Calculated properties

Task: estimate the r2SCAN+rVV10 result for MgIn3 intermetallic (Pm-3m, No. 221).
Answer: heat of formation -0.1 eV/atom

Task: estimate the r2SCAN result for Ba12V4O19 (C2/m).
Answer: density ρ 5.71 g/cm³, energy relative to competing phases 16 meV per atom, cohesive energy per atom 5.65 eV/atom and Fermi-level density of states 0.28 per eV per atom

Task: estimate the the study of doping limits (r2SCAN, against HSE06's band edges) result for the magnesium cadmium platinum oxide MgCdPtO4 (P1, No. 1).
Answer: p-type Fermi-level pinning energy above the valence-band maximum 1.01 eV, n-type doping limit below the CBM 1.00 eV and min(n-type doping limit below CBM, p-type doping limit above VBM) 1.00 eV

Q: What does r2SCAN+rVV10 give for ThSb3N (P4/nmm, No. 129)?
A: The shear modulus G is 31 GPa and the Young modulus is 83 GPa.

Q: What does r2SCAN+D4 give for (AsF5)15(COF4) (Cm, No. 8)?
A: The density ρ is 3.25 g/cm³ and the energy relative to competing phases is 22 meV per atom.

Task: estimate the HSE06 result for the gallium zirconium fluoride GaZrF7 (Pnma, No. 62).
Answer: computed direct band gap 8.00 eV

Q: What does r2SCAN+rVV10 give for the mercury molybdenum telluride HgMoTe2 (P6_3/mmc, No. 194)?
A: The shear modulus G is 15 GPa and the Young modulus is 40 GPa.

Task: estimate the r2SCAN result for the lithium tin telluride Li2Sn2Te3 (P-3m1, No. 164).
Answer: magnetic moment 0.0 μB/atom

Task: estimate the r2SCAN+rVV10 result for Sb(N3)3 (antimony triazide) (R-3, No. 148).
Answer: magnetic moment 0.0 μB/atom

Task: estimate the r2SCAN result for YScMg14 (F-43m).
Answer: atomic volume 24 Å^3/atom

Task: estimate the r2SCAN+rVV10 result for RhTe2 (rhodium ditelluride) (Pnma, No. 62).
Answer: atomic volume 24 Å^3/atom
Experimentally, RhTe2 (Pa-3) has a volume of 22.27 Å³/atom (diffraction).

Task: estimate the DD-RSH-CAM with spin-orbit coupling result for CaTh4(AsO4)6 (P1).
Answer: computed E_gap 8.3 eV